First-principles data

According to HSE06, In2AsAlN4 (I-4) has a calculated band gap of 0.91 eV.
At the GW (G0W0@PBE) level, Ga2AlAs3 (P3m1) (-1.6% biaxial strain in the (10-10) plane) shows a calculated band gap of 1.28 eV.
According to rVV10, magnesium scandium selenide (Fd-3m) (keeping the MgSc2S4 lattice) has a calculated band gap of 0.78 eV. As measured, unstrained MgSc2Se4 (Fd-3m) has a band gap of 2.3 eV (powder, optical absorption).
According to r2SCAN+rVV10, GST124 (R-3m) (uniaxial strain ε = +1% along [1-100]) has a calculated band gap of 0.00 eV.
At the PBE0@PBE level, tetragonal spinel lithium zinc niobate shows a calculated band gap of 5.67 eV.
According to r2SCAN, cubic zinc sulphide ((001) plane strained biaxially by +1.2%) has a calculated band gap of 2.41 eV. In experiments on unstrained ZnS (sphalerite, F-43m), the band gap is 3.6 eV (at Γ).
According to PBEsol, KBiTi2O6 (Amm2) has a calculated band gap of 2.53 eV. Experiment gives K0.5Bi0.5TiO3 (alloy, P4mm) an optical gap of 3.01 eV (ceramic, direct-gap Tauc plot, UV-visible Tauc plot).
According to rev-vdW-DF2, AuO2 (Cmcm) (+1.5% biaxial strain in the (001) plane) has a calculated band gap of 0.00 eV.
At the PBE level, BaAuInAs2 (P3m1) (uniaxial strain ε = -1.5% along [0001]) shows a calculated band gap of 0.00 eV.
According to rSCAN, CoAuCu (P3m1) (at 2.5 GPa) has a calculated band gap of 0.00 eV.
According to GW (G0W0@PBEsol), Cs2MgH2F2 (I4/mmm) (uniaxial strain ε = +3% along [001]) has a calculated band gap of 6.12 eV.
According to PBE+D3(BJ), silver(II) fluoride (P42/mnm) has a calculated band gap of 0.00 eV. Experimentally, AgF2 (alpha-AgF2, Pbca) has a band gap of 2.2 eV (ceramic, spectroscopic ellipsometry).